Simulation summary

| compound | space group | experiment | theory | volume [Å³/atom] |
|---|---|---|---|---|
| Pb2RbCl5 | P21/c | - | r2SCAN+D4 | 28.2 |
| EuO (europium(II) oxide) | Fm-3m | volume = 17.01 Å³/atom (diffraction) | r2SCANh | 16.4 |
| alpha-samarium metal | R-3m | volume = 33.12 Å³/atom (diffraction) | rVV10 | 34.0 |
| β-thorium disilicide | - | volume = 19.35 Å³/atom (diffraction) | SCAN | 20.1 |
| L12 SnPd3 | - | volume = 15.61 Å³/atom (diffraction) | BEEF-vdW | 16.9 |
| ThOTe (thorium oxide telluride) | P4/nmm | volume = 21.27 Å³/atom (100 K, diffraction) | vdW-DF3-opt2 | 21.5 |
| tetragonal triuranium silicide | - | volume = 19.77 Å³/atom (diffraction) | r2SCAN+rVV10 | 18.8 |
| AlSc2 | P63/mmc | - | vdW-DF2 | 21.8 |
| monoclinic sodium metathioantimonite | - | NaSbS2 (P-1): volume = 23.95 Å³/atom (diffraction) | r2SCANh | 24.4 |
| alpha-trizinc diphosphide | - | volume = 18.59 Å³/atom (diffraction) | vdW-DF2 | 21.3 |
| CsCl-type AuEr | - | volume = 22.08 Å³/atom (diffraction) | revPBE | 23.2 |
| NaCl-type barium monoxide | - | - | AM05 | 20.9 |
| Ni3TeO6 | R3 | volume = 10.37 Å³/atom (292 K, diffraction) | BLYP | 11.1 |
| AlB2-type lutetium diboride | - | volume = 11.26 Å³/atom (diffraction) | DFT (r2SCAN) | 11.2 |
| La4FeSb2S10 | Pbcm | volume = 22.43 Å³/atom (293 K, diffraction) | HSEsol | 21.9 |
| NbCuK2S4 | Fddd | volume = 26.50 Å³/atom (diffraction) | revPBE+D3 | 24.8 |